F6HgPt [R-3, #148] was studied in LDA, where its calculated band gap equals 1.52 eV.
Within vdW-DF2, Cu2IrNi2 [Imm2, #44] is found to have a calculated band gap of 0.00 eV.
Within BEEF-vdW, Co2Ni3Ru2 [Cmmm, #65] (at the lattice parameters of Fe2Co2Ni3) is found to have a calculated band gap of 0.00 eV.
NiSe2 [Pbca, #61] was studied in r2SCAN, where its calculated band gap equals 0.00 eV.
Sr3MoO6 [C2/m] was studied in evGW@r2SCAN, where its calculated band gap equals 4.57 eV.
F6Li2Pt [Fm-3m, #225] was studied in DD-RSH-CAM, where its calculated band gap equals 8.90 eV.
HfSSe [P6_3mc, #186] was studied in HSE06, where its calculated band gap equals 1.61 eV.
CInSSc [P2/m, #10] (+0.5% axial strain in the [001] direction) was studied in OFR2, where its calculated band gap equals 0.00 eV.
LiO6ScSn2 [R3, #146] was studied in evGW@r2SCAN, where its calculated band gap equals 5.16 eV.
Cu2HPTe4 [P1, #1] was studied in HSE06 (remark: doubtful), where its calculated band gap equals 0.35 eV.
ordered Hg0.2Mg0.8S [I-4, #82] (+4.5% axial strain in the [110] direction) was studied in HSE06, where its calculated band gap equals 3.32 eV.
PdTe2 [P-3m1, #164] (+3% biaxial strain parallel to (10-10), zero out-of-plane strain) was studied in r2SCAN, where its calculated band gap equals 0.00 eV. In experiments on unstrained PdTe2 (P-3m1), the band gap is 0 eV (a metal, no gap).